DFT results

PET-MAD-S 1.6 (machine-learned potential) predicts that Al3 Ga1 N6 Sc1 Y1 [C2] has a polycrystalline shear modulus in the Voigt-Reuss-Hill approximation of 151.3 GPa, an isotropic Young's modulus in the Voigt–Reuss–Hill (VRH) scheme of 368.6 GPa, a highest zone-center phonon frequency of the computed cell of 755.8 cm-1 and an energy of mixing ΔE_mix (reference states: ScGa₂Al₃N₆ and Y₂ScAl₃N₆, both in space group C2/m) of 17.36 meV per atom.

MACE-MPA-0 (machine-learned potential) predicts that Al1 Ga3 N2 P2 [Pm] has a polycrystalline shear modulus in the Voigt-Reuss-Hill approximation of 44.37 GPa, an isotropic Young's modulus in the Voigt–Reuss–Hill (VRH) scheme of 113.5 GPa, a highest zone-center phonon frequency of the computed cell of 462.6 cm-1, an energy of mixing ΔE_mix (reference states: Ga₂NP and Al₂NP, both in space group Pmn21) of -32.41 meV per atom, a VRH Poisson's ratio of 0.279 and a H_V (empirical estimate) of 6.699 GPa.

PET-OMAD-S (machine-learned potential) gives In1 Mo3 Te3 [P6₃/m] a polycrystalline shear modulus in the Voigt-Reuss-Hill approximation of 23.37 GPa, an isotropic Young's modulus in the Voigt–Reuss–Hill (VRH) scheme of 58.00 GPa, an elastic stiffness c11 of 46.51 GPa, an elastic stiffness c12 of 19.56 GPa, an elastic stiffness c13 of 18.82 GPa and an elastic stiffness c33 of 176.7 GPa.

MACE-MPA-0 (machine-learned potential) predicts that K1 O24 P6 Rb1 Sn8 [R3] has a polycrystalline shear modulus in the Voigt-Reuss-Hill approximation of 13.51 GPa, an isotropic Young's modulus in the Voigt–Reuss–Hill (VRH) scheme of 31.17 GPa, a highest zone-center phonon frequency of the computed cell of 963.0 cm-1, an energy of mixing ΔE_mix (reference states: KSn₄P₃O₁₂ and RbSn₄P₃O₁₂, both in space group R3c) of 0.554 meV per atom, a VRH Poisson's ratio of 0.154 and a longitudinal sound speed in the polycrystalline material of 3.012 km s⁻¹.

GGA-PBE gives Mg3 N6 Si2 Sn1 [P31m] a polycrystalline shear modulus in the Voigt-Reuss-Hill approximation of 75.88 GPa, an isotropic Young's modulus in the Voigt–Reuss–Hill (VRH) scheme of 192.7 GPa, a highest zone-center phonon frequency of the computed cell of 985.0 cm-1, an energy of mixing ΔE_mix (reference states: MgSnN₂ and MgSiN₂, both in space group P3m1) of -41.38 meV per atom, a VRH Poisson's ratio of 0.270 and a longitudinal sound speed in the polycrystalline material of 7.926 km s⁻¹.

GFN1-xTB (tight binding) gives Cd1 Hg1 Pb6 Se2 Te6 [Imm2] a polycrystalline shear modulus in the Voigt-Reuss-Hill approximation of 35.23 GPa, an isotropic Young's modulus in the Voigt–Reuss–Hill (VRH) scheme of 91.97 GPa, a highest zone-center phonon frequency of the computed cell of 167.2 cm-1, an energy of mixing ΔE_mix (reference states: Pb₃HgSeTe₃ and Pb₃CdSeTe₃, both in space group Amm2) of -0.742 meV per atom, a VRH Poisson's ratio of 0.305 and a longitudinal sound speed in the polycrystalline material of 3.743 km s⁻¹.

SevenNet-l3i5 (machine-learned potential) predicts that Ni1 Pt5 Si8 V2 [Pm] has a polycrystalline shear modulus in the Voigt-Reuss-Hill approximation of 52.28 GPa, an isotropic Young's modulus in the Voigt–Reuss–Hill (VRH) scheme of 142.9 GPa, a highest zone-center phonon frequency of the computed cell of 401.2 cm-1, a VRH Poisson's ratio of 0.367, a longitudinal sound speed in the polycrystalline material of 5.037 km s⁻¹ and a v_t (polycrystal) of 2.310 km s⁻¹.

PET-MAD-S 1.6 (machine-learned potential) predicts that TiPtSi2 [Pmn21] has a polycrystalline shear modulus in the Voigt-Reuss-Hill approximation of 57.18 GPa and an isotropic Young's modulus in the Voigt–Reuss–Hill (VRH) scheme of 153.1 GPa.

Stillinger-Weber (force field) gives S1 Se2 Te2 Zn5 [Cm] a polycrystalline shear modulus in the Voigt-Reuss-Hill approximation of 33.63 GPa, an isotropic Young's modulus in the Voigt–Reuss–Hill (VRH) scheme of 88.78 GPa, a VRH Poisson's ratio of 0.320, a longitudinal sound speed in the polycrystalline material of 4.931 km s⁻¹, a v_t (polycrystal) of 2.536 km s⁻¹ and a Debye temperature Θ_D from the average sound velocity of 291.0 K.

PBE+D4 gives zinc-blende InSb [F-43m] (remark: doubtful) a polycrystalline shear modulus in the Voigt-Reuss-Hill approximation of 16.52 GPa, an isotropic Young's modulus in the Voigt–Reuss–Hill (VRH) scheme of 43.79 GPa, an elastic stiffness c11 of 56.49 GPa, an elastic stiffness c12 of 34.55 GPa, an elastic stiffness c44 of 21.72 GPa and a VRH Poisson's ratio of 0.326. When it is measured, the shear modulus is 22.1 GPa (isotropic average of measured elastic constants), the Young's modulus is 61.9 GPa (zincblende, isotropic polycrystal average), the C11 is 67.2 GPa (ZnS type, single crystal, adiabatic), the C12 is 36.6 GPa (single crystal), the C44 is 30.2 GPa (ZnS type, single crystal, adiabatic) and the Poisson's ratio is 0.298 (isotropic average of measured elastic constants).

MACE-MPA-0 (machine-learned potential) gives B2 Li2 Na2 O5 [P1] a polycrystalline shear modulus in the Voigt-Reuss-Hill approximation of 26.38 GPa, an isotropic Young's modulus in the Voigt–Reuss–Hill (VRH) scheme of 68.38 GPa, a highest zone-center phonon frequency of the computed cell of 1333 cm-1, an energy of mixing ΔE_mix (reference states: Na₄B₂O₅ and Li₄B₂O₅, both in space group C2/c) of 9.679 meV per atom, a VRH Poisson's ratio of 0.296 and a longitudinal sound speed in the polycrystalline material of 6.318 km s⁻¹.

SevenNet-0 (machine-learned potential) gives Nb1 O8 Ta1 V2 [Pm] a polycrystalline shear modulus in the Voigt-Reuss-Hill approximation of 52.64 GPa, an isotropic Young's modulus in the Voigt–Reuss–Hill (VRH) scheme of 138.7 GPa and a highest zone-center phonon frequency of the computed cell of 737.5 cm-1.

MACE-MPA-0 (machine-learned potential) gives Bi4 Mg1 O12 Zn1 [Pm] a polycrystalline shear modulus in the Voigt-Reuss-Hill approximation of 46.16 GPa, an isotropic Young's modulus in the Voigt–Reuss–Hill (VRH) scheme of 116.4 GPa, a highest zone-center phonon frequency of the computed cell of 638.3 cm-1, an energy of mixing ΔE_mix (reference states: MgBi₂O₆ and ZnBi₂O₆, both in space group Pmn21) of -0.552 meV per atom, a VRH Poisson's ratio of 0.261 and a longitudinal sound speed in the polycrystalline material of 4.415 km s⁻¹.

MACE-MPA-0 (machine-learned potential) gives Au1 Cu2 Mn3 Sn2 [Pm] a polycrystalline shear modulus in the Voigt-Reuss-Hill approximation of 32.39 GPa, an isotropic Young's modulus in the Voigt–Reuss–Hill (VRH) scheme of 85.45 GPa, a highest zone-center phonon frequency of the computed cell of 185.4 cm-1, a VRH Poisson's ratio of 0.319, a longitudinal sound speed in the polycrystalline material of 3.585 km s⁻¹ and a v_t (polycrystal) of 1.847 km s⁻¹.

PET-OMat-S (machine-learned potential) gives LiCa2Mg2B3N6 [Fmmm] a polycrystalline shear modulus in the Voigt-Reuss-Hill approximation of 30.40 GPa, an isotropic Young's modulus in the Voigt–Reuss–Hill (VRH) scheme of 82.12 GPa, a highest zone-center phonon frequency of the computed cell of 1788 cm-1, a VRH Poisson's ratio of 0.351, a longitudinal sound speed in the polycrystalline material of 7.133 km s⁻¹ and a v_t (polycrystal) of 3.421 km s⁻¹.

r²SCAN predicts that ordered Si₀.₂₅Ge₀.₇₅ [P4̄m2] has a polycrystalline shear modulus in the Voigt-Reuss-Hill approximation of 59.59 GPa, an isotropic Young's modulus in the Voigt–Reuss–Hill (VRH) scheme of 142.4 GPa, a mixing energy relative to Si and Ge in the Fd3̄m structure of 10.34 meV per atom, a VRH Poisson's ratio of 0.195, a longitudinal sound speed in the polycrystalline material of 5.826 km s⁻¹ and a v_t (polycrystal) of 3.586 km s⁻¹.

PET-OMat-S (machine-learned potential) predicts that ordered InP₀.₅Sb₀.₅ [P3m1] has a polycrystalline shear modulus in the Voigt-Reuss-Hill approximation of 18.65 GPa, an isotropic Young's modulus in the Voigt–Reuss–Hill (VRH) scheme of 49.05 GPa, an elastic stiffness c11 of 73.42 GPa, an elastic stiffness c12 of 34.49 GPa, an elastic stiffness c13 of 22.39 GPa and an elastic stiffness c33 of 92.19 GPa.

PET-OMAD-S (machine-learned potential) predicts that Hf5 N6 Zr1 [C2/m] has a polycrystalline shear modulus in the Voigt-Reuss-Hill approximation of 153.4 GPa, an isotropic Young's modulus in the Voigt–Reuss–Hill (VRH) scheme of 384.7 GPa, a VRH Poisson's ratio of 0.254, a longitudinal sound speed in the polycrystalline material of 6.000 km s⁻¹, a v_t (polycrystal) of 3.446 km s⁻¹ and a Debye temperature Θ_D from the average sound velocity of 505.8 K.

MACE-MPA-0 (machine-learned potential) gives Li1 Na1 Nb1 O6 Ta1 [R3] a polycrystalline shear modulus in the Voigt-Reuss-Hill approximation of 56.48 GPa, an isotropic Young's modulus in the Voigt–Reuss–Hill (VRH) scheme of 142.2 GPa, an elastic stiffness c11 of 182.2 GPa, an elastic stiffness c12 of 49.22 GPa, an elastic stiffness c13 of 56.73 GPa and an elastic stiffness c33 of 195.1 GPa.

EAM (force field) gives Co1 Fe1 Ni1 [Imm2] a polycrystalline shear modulus in the Voigt-Reuss-Hill approximation of 53.89 GPa, an isotropic Young's modulus in the Voigt–Reuss–Hill (VRH) scheme of 144.9 GPa, a VRH Poisson's ratio of 0.344, a longitudinal sound speed in the polycrystalline material of 5.146 km s⁻¹, a v_t (polycrystal) of 2.507 km s⁻¹ and a Debye temperature Θ_D from the average sound velocity of 374.8 K. As measured, Co1 Fe1 Ni1 (alloy, Fm-3m) has a Young's modulus of 174 GPa (isotropic average from single-crystal sound velocities) and a Poisson's ratio of 0.34 (isotropic average from single-crystal sound velocities). As measured, Co1 Fe1 Ni1 (fcc, Fm-3m) has a shear modulus of 62.1 GPa.

PET-MAD-S 1.6 (machine-learned potential) gives As1 I1 Zn2 [P3m1] a polycrystalline shear modulus in the Voigt-Reuss-Hill approximation of 16.93 GPa, an isotropic Young's modulus in the Voigt–Reuss–Hill (VRH) scheme of 42.71 GPa, an elastic stiffness c11 of 83.98 GPa, an elastic stiffness c12 of 30.55 GPa, an elastic stiffness c13 of 6.85 GPa and an elastic stiffness c33 of 39.80 GPa.

PET-OMat-S (machine-learned potential) predicts that Al2 Ga1 In1 Sb4 [P4̄2m] has a polycrystalline shear modulus in the Voigt-Reuss-Hill approximation of 25.16 GPa, an isotropic Young's modulus in the Voigt–Reuss–Hill (VRH) scheme of 63.74 GPa, a highest zone-center phonon frequency of the computed cell of 305.2 cm-1, an energy of mixing ΔE_mix (reference states: Al₃InSb₄ and InGa₃Sb₄, both in space group P4̄3m) of 1.349 meV per atom, a VRH Poisson's ratio of 0.267 and a H_V (empirical estimate) of 3.800 GPa.

GGA-PBE gives cubic perovskite cesium strontium fluoride a polycrystalline shear modulus in the Voigt-Reuss-Hill approximation of 19.36 GPa, an isotropic Young's modulus in the Voigt–Reuss–Hill (VRH) scheme of 49.78 GPa, an elastic stiffness c11 of 82.90 GPa, an elastic stiffness c12 of 16.69 GPa, an elastic stiffness c44 of 13.30 GPa and a VRH Poisson's ratio of 0.286.

PET-MAD-S 1.6 (machine-learned potential) predicts that D03 Ta₃W has a polycrystalline shear modulus in the Voigt-Reuss-Hill approximation of 42.70 GPa, an isotropic Young's modulus in the Voigt–Reuss–Hill (VRH) scheme of 117.8 GPa, a mixing energy relative to Ta and W in the Im3̄m structure of -40.01 meV per atom, a VRH Poisson's ratio of 0.379, a longitudinal sound speed in the polycrystalline material of 3.558 km s⁻¹ and a v_t (polycrystal) of 1.571 km s⁻¹.

optB88-vdW gives S2 Sb2 Sn1 Te2 [R3m] a polycrystalline shear modulus in the Voigt-Reuss-Hill approximation of 19.17 GPa, an isotropic Young's modulus in the Voigt–Reuss–Hill (VRH) scheme of 48.53 GPa, an elastic stiffness c11 of 78.49 GPa, an elastic stiffness c12 of 24.36 GPa, an elastic stiffness c13 of 22.96 GPa and an elastic stiffness c33 of 36.18 GPa.

PET-OMAD-S (machine-learned potential) predicts that ilmenite lithium niobate has a polycrystalline shear modulus in the Voigt-Reuss-Hill approximation of 36.67 GPa, an isotropic Young's modulus in the Voigt–Reuss–Hill (VRH) scheme of 96.07 GPa, an elastic stiffness c11 of 207.7 GPa, an elastic stiffness c12 of 106.3 GPa, an elastic stiffness c13 of 22.20 GPa and an elastic stiffness c33 of 112.6 GPa. Measurements on LiNbO3 (R3c) find a Young's modulus of 170 GPa. Measurements on LiNbO3 (trigonal, R3c) find a shear modulus of 66.2 GPa (single crystal, 293 K, Hill average of single-crystal constants, adiabatic, resonance).

GGA-PBEsol gives Ga1 In2 Sb3 [P3m1] a polycrystalline shear modulus in the Voigt-Reuss-Hill approximation of 22.61 GPa, an isotropic Young's modulus in the Voigt–Reuss–Hill (VRH) scheme of 58.12 GPa, an elastic stiffness c11 of 78.12 GPa, an elastic stiffness c12 of 29.78 GPa, an elastic stiffness c13 of 25.96 GPa and an elastic stiffness c33 of 86.40 GPa.

GGA-PBEsol predicts that Cd2SSe [Pmn21] has a polycrystalline shear modulus in the Voigt-Reuss-Hill approximation of 16.44 GPa, an isotropic Young's modulus in the Voigt–Reuss–Hill (VRH) scheme of 45.00 GPa, a VRH Poisson's ratio of 0.368, a longitudinal sound speed in the polycrystalline material of 3.868 km s⁻¹, a v_t (polycrystal) of 1.766 km s⁻¹ and a Debye temperature Θ_D from the average sound velocity of 198.9 K.

PET-OMat-S (machine-learned potential) gives Cu4 Ru4 Tb1 Y1 Zr2 [P3m1] a polycrystalline shear modulus in the Voigt-Reuss-Hill approximation of 27.35 GPa, an isotropic Young's modulus in the Voigt–Reuss–Hill (VRH) scheme of 76.58 GPa, an elastic stiffness c11 of 176.1 GPa, an elastic stiffness c12 of 125.5 GPa, an elastic stiffness c13 of 95.16 GPa and an elastic stiffness c33 of 172.8 GPa.

PET-OMAD-S (machine-learned potential) predicts that C6 Ge1 Si4 Sn1 [Cm] has a polycrystalline shear modulus in the Voigt-Reuss-Hill approximation of 139.6 GPa, an isotropic Young's modulus in the Voigt–Reuss–Hill (VRH) scheme of 336.6 GPa, a highest zone-center phonon frequency of the computed cell of 855.1 cm-1, an energy of mixing ΔE_mix (reference states: SnSi₅C₆ and SnGe₅C₆, both in space group Cm) of 10.69 meV per atom, a VRH Poisson's ratio of 0.205 and a H_V (empirical estimate) of 21.09 GPa.

PET-OMat-S (machine-learned potential) predicts that As2 Ga4 P1 Sb1 [Cm] has a polycrystalline shear modulus in the Voigt-Reuss-Hill approximation of 36.80 GPa, an isotropic Young's modulus in the Voigt–Reuss–Hill (VRH) scheme of 90.93 GPa, a VRH Poisson's ratio of 0.235, a H_V (empirical estimate) of 5.558 GPa, a longitudinal sound speed in the polycrystalline material of 4.649 km s⁻¹ and a v_t (polycrystal) of 2.735 km s⁻¹.

rev-vdW-DF2 predicts that PdSeS [Pca21] (remark: doubtful) has a polycrystalline shear modulus in the Voigt-Reuss-Hill approximation of 22.26 GPa, an isotropic Young's modulus in the Voigt–Reuss–Hill (VRH) scheme of 57.52 GPa and a VRH Poisson's ratio of 0.292.